{"formula": "LiBiO3", "sg": "R-3", "xc": "mBJ", "calculated energy band gap [eV]": 2.39, "experiment": "LiBiO3 (Pccn): optical gap 1.8 eV (diffuse reflectance)"}
{"formula": "rock salt TaC", "sg": "Fm-3m", "xc": "AM05", "density of states within about 0.2 eV of the Fermi energy [states/eV per atom]": 0.305, "average Fermi velocity [10⁵ m/s]": 9.812, "VRH shear modulus G [GPa]": 236.1, "Hill-averaged Young's modulus [GPa]": 578.5, "single-crystal elastic constant C11 [GPa]": 795.1, "single-crystal elastic constant C12 [GPa]": 128.9, "experiment": "shear modulus 216 GPa (room-temperature experiment of Brown et al. 1966), Young's modulus 560 GPa, C11 595 GPa (B1, single crystal, ultrasonics), C12 150 GPa (B1, single crystal, neutron data)"}
{"formula": "anti-PbCl2-type Rb2S", "xc": "GGA-PBEsol", "formation energy [eV/atom]": -1.02, "experiment": "Rb2S (Fm-3m): formation enthalpy -1.25 eV/atom (298 K)"}
{"formula": "ScZnInO4", "sg": "R3m", "case": "under biaxial strain of +1.5% in the (0001) plane, other dimensions fixed", "xc": "PET-OMat-S (machine-learned potential)", "E(ε) − E(0) [meV per atom]": 6.526, "mean in-plane stress σ∥ (positive = tensile) [GPa]": 5.107}
{"formula": "Na3CoB3O7", "sg": "P-1", "xc": "PBE+U", "formation energy [eV/atom]": -2.39}
{"formula": "KNbSe3", "sg": "R3m", "xc": "LDA", "formation energy [eV/atom]": -0.79}
{"formula": "RuCo2", "sg": "I4/mcm", "xc": "GGA-PBEsol", "formation energy [eV/atom]": 0.55}
{"formula": "PbFe2SnO6", "sg": "R3", "case": "uniaxial ε_[0001] = -2.4%, ε⊥ = 0", "xc": "PBE+U", "largest on-site spin moment [μB]": 4.105}